Calculated properties

Q: What does DD-RSH-CAM give for Sn incorporated on the Si sublattice (next to 2 Ge and 2 Si) in ordered Ge$_{0.375}$Si$_{0.625}$ (P-4m2, #115) (site fraction 1/20)?
A: The computed widest gap near the Fermi level is 0.874 eV and the computed gap between filled and empty levels is 0.874 eV.

Task: estimate the GAM result for the (101) surface of BaNiAuP (P4/nmm) (11.0 Å film).
Answer: density of states within about 0.2 eV of the Fermi level 0.575 states/eV per atom

Q: What does r2SCAN+rVV10+SOC give for the (001) facet of YMoN$_3$ (C2/c, #15) (11.5 Å slab) (remark: doubtful: it includes the strain energy of another functional's geometry)?
A: The surface energy is 1.77 J/m2.

Task: estimate the r²SCAN result for Co incorporated on the Au sublattice (site 2 of 2) in CsAuF$_4$ (C2/m, #12) (site fraction 1/4).
Answer: lattice constant a 8.496 Å, lattice constant b 12.68 Å, lattice constant c 5.376 Å, mean distance from the doped site to its 4 nearest neighbours 1.817 Å and change in volume per atom -1.186 %

Task: estimate the HSE06 result for Cd$_2$Si (Fm-3m, #225).
Answer: computed band gap 0.00 eV

Task: estimate the HSE12s result for the (001) surface of Ti3MoC3 (Cmcm) (4.3 Å film) (remark: doubtful).
Answer: computed band gap 0.33 eV

Q: What does r2SCAN+SOC give for a neutral Y-on-Ga antisite in YCu$_2$Ga$_2$ (I4/mmm, #139) (25 atoms per supercell, pure elements as reference) (remark: doubtful: it includes the strain energy of another functional's geometry)?
A: The defect formation energy is 2.02 eV.

Q: What does LDA give for a sheet of Ag$_2$HfCl$_6$ (P-31m, #162) (4 layers thick) (remark: doubtful: the cell may not be fully relaxed)?
A: The electron affinity is 4.80 eV.

Task: estimate the r²SCAN result for YFe$_4$As$_2$ (P4$_2$/mnm, #136) (remark: doubtful).
Answer: shear modulus (Hill average) 21.97 GPa, Young's modulus (Hill average) 62.27 GPa, elastic constant C11 172.1 GPa, elastic constant C12 79.29 GPa, elastic constant C13 109.2 GPa and elastic constant C33 206.5 GPa

Q: What does r²SCAN give for Pd3AuCu (C2/c)?
A: The shortest distance between two atoms is 2.718 Å.

Q: What does r²SCAN give for Hf incorporated on the Nb sublattice (8-fold site) in gamma-Nb$_5$Si$_3$ (10% Hf doping)?
A: The density of states within about 0.4 eV of the Fermi level is 0.698 states/eV per atom.

Q: What does PBEsol give for NiHfAs$_2$ (Pnma, #62)?
A: The lowest optical phonon at the zone centre (negative if imaginary) is 51.10 cm⁻¹.

Task: estimate the HSE06 result for the (110) facet of ordered Hf$_{0.25}$Zr$_{0.5}$Ti$_{0.25}$N (P4mm, #99) (6.7 Å slab).
Answer: work function 2.09 eV

Q: What does PBEsol give for Co$_3$B (I-42m, #121)?
A: The density of states within about 0.4 eV of the Fermi level is 1.081 states/eV per atom, the spin polarisation near the Fermi level is -48.36 % and the largest spin moment on one atom is 1.302 μB.
Measurements on Co3B (Pnma) find an ordered moment of 1.116 μB (for Co, saturation magnetization).

Q: What does PBEsol give for As incorporated on the Ge sublattice (4-fold site) in Sr$_2$AgGa$_4$Ge$_3$ (C222, #21) (site fraction 1/9)?
A: The density of states within about 0.4 eV of the Fermi level is 0.323 states/eV per atom.

Task: estimate the LDA result for the (11-20) facet of CdHgZnTe$_3$ (P3m1, #156) (4.5 Å slab) (remark: doubtful: it includes the strain energy of another functional's geometry).
Answer: surface energy 0.26 J/m2